DFT results

Compound & Space group & Case & Theory & Remark & Result & observed \\
\hline
MnAl2Cl8 & C2/m, no. 12 & - & r2SCAN+U & the magnetic order is undecided & largest atomic moment 4.51 μB; magnetisation 0.19 T; lead of parallel spins over the best other order 0.0 meV per magnetic atom & - \\
LiMnOF & P3m1, no. 156 & - & r2SCAN+U & - & density 3.29 g/cm³; energy above competing phases 116 meV/atom & - \\
Fe2WTe4 & I-42m, no. 121 & - & r2SCAN meta-GGA & - & formation energy -0.1 eV/atom & - \\
Mn2NBr & I-42d, no. 122 & - & r2SCAN meta-GGA & - & largest atomic moment 3.64 μB; magnetisation 0.00 T; lead of parallel spins over the best other order -307 meV per magnetic atom & - \\
cubic perovskite TlCdCl3 & - & - & r2SCAN meta-GGA & - & formation energy -1.3 eV/atom & - \\
B1 YAs & - & - & DFT (PBE) & - & density 5.51 g/cm³; cohesive energy 5.15 eV/atom; states at Fermi level 0.11 per eV per atom & density = 5.59 g/cm³ (298 K), cohesive energy = 1043 kJ/mol (heats of formation) \\
Cs2S & Fm-3m, no. 225 & - & DFT (PBE) & - & theoretical least direct gap 2.52 eV & - \\
CeRh5As3 & Cmcm, no. 63 & - & DFT (PBE) & - & volume 17 Å³/atom & - \\
FeCl3 & R-3c, no. 167 & - & r2SCAN+rVV10 & - & magnetic moment 0.0 μB/atom & - \\
Cs2CaOsO6 & Fm-3m, no. 225 & - & DFT (PBE) & - & magnetic moment 0.0 μB/atom & - \\
Lu3NiPd2Ga3 & P-62m, no. 189 & - & r2SCAN meta-GGA & - & volume 18 Å³/atom & - \\
B3O4Cl & I4_1, no. 80 & - & DFT (PBE) & - & density 1.12 g/cm³; cohesive energy 6.21 eV/atom & - \\
Li17Sn2Ge & R-3m, no. 166 & - & r2SCAN meta-GGA & - & formation energy -0.3 eV/atom & - \\
ThNpCN & P4/nmm, no. 129 & - & r2SCAN meta-GGA & - & magnetic moment 0.0 μB/atom & - \\
CsCrF4 & C2/c, no. 15 & - & r2SCAN+U & - & density 3.75 g/cm³; energy above competing phases 37 meV/atom & - \\
BaPdF6 & R-3m & gap: HSE06, wavelength: 589, thickness: 500 & r2SCAN+rVV10 with independent particles and HSE06's gap, where absorption reaches 1 per μm & by direct transitions alone, 0.28 eV above the indirect gap & photon energy at which absorption reaches 1 per μm 4.57 eV & - \\
Rb5Sn2I3 & C2, no. 5 & - & HSE06 hybrid DFT & - & theoretical band gap 1.4 eV & - \\
defect stannite ZnIn2Se4 & I-42m & - & HSE06 hybrid DFT & - & theoretical band gap 1.8 eV & ZnIn2Se4 (I-42m): band gap = 2.0 eV (film, 295 K, optical absorption) \\
Tl3Ge2F11 & I4/mmm, no. 139 & - & r2SCAN meta-GGA & - & volume 17 Å³/atom & - \\
BaAl2Se2S2 & C2, no. 5 & - & HSE06 hybrid DFT & - & magnetic moment 0.0 μB/atom & - \\
AgF2 & P42/mnm & - & r2SCAN meta-GGA & - & formation energy -1.3 eV/atom & AgF2 (Pbca): formation enthalpy = -360.1 kJ/mol (at 298 K, from a thermochemical table) \\
Mn5O6 & C2/m & - & r2SCAN meta-GGA & - & magnetic moment 0.5 μB/atom & - \\
AgCuS & Cmcm, no. 63 & - & DFT (PBE) & - & density 5.87 g/cm³; energy above competing phases 21 meV/atom; cohesive energy 3.15 eV/atom & density = 6.26 g/cm³ (stromeyerite, calculated from X-ray cell) \\
SrNi2Si2 & I4/mmm, no. 139 & spin-restricted & r2SCAN meta-GGA & - & formation energy -0.6 eV/atom & - \\